* NbO8ScSi2 (space group #119): r²SCAN cell volume per atom 10.4 Å3/atom
* zinc-blende TeZn: LDA cell volume per atom 27.3 Å3/atom; vs lab value: volume 28.22 Å³/atom (diffraction)
* Ge3Si5 (space group #38), -2.4% uniaxial strain along [010], other dimensions held: Tersoff (force field) (remark: without LO-TO splitting) highest phonon wavenumber at q = 0 (without LO–TO splitting) 522 1/cm
* S (space group #152): PBE+D4 cell volume per atom 22.9 Å3/atom; vs lab value: S (Fddd): volume 25.32 Å³/atom (diffraction)
* PdNiSi (space group F-43m): PBEsol electronic DOS in a window of about ±0.2 eV centered on the Fermi energy 0.576 states/eV per atom, mean Fermi velocity ⟨v_F⟩ 6.996 10⁵ m/s
* CMnSV (space group #156), +1.2% biaxial strain in the (0001) plane: PBEsol lattice parameter a 2.961 Å, cell parameter along the c axis 11.27 Å, density 5.822 g/cc, mean NN distance 2.154 Å, minimum first-shell coordination distance d_min of C 2.054 Å, distance from carbon to the furthest atom in its first coordination sphere 2.138 Å
* K3OCl (space group Pm-3m): PBE0 calculated energy band gap 3.08 eV
* AlNi (space group #62): PBEsol ΔE_f -0.58 eV atom⁻¹; vs lab value: AlNi (B2, Pm-3m): formation enthalpy -120 kJ/mol, or -0.61 eV/atom
* NbO4W (space group #65): PBEsol distance from oxygen to the furthest atom in its first coordination sphere 2.065 Å
* As3GaIn2 (space group #186), +0.5% biaxial strain in the (0001) plane: LDA energy relative to the unstrained structure 0.538 meV atom⁻¹, direction-averaged in-plane stress σ_ip (positive for tension) 0.654 GPa
* Cu2ZnGeTe4 (space group I-42m): optB88-vdW (remark: doubtful) electronic DOS in a window of about ±0.2 eV centered on the Fermi energy 0.077 states/eV per atom
* tetragonal O3PbTi (space group #99), +2.4% biaxial strain in the (100) plane: GW (G₀W₀@LDA) calculated energy band gap 3.60 eV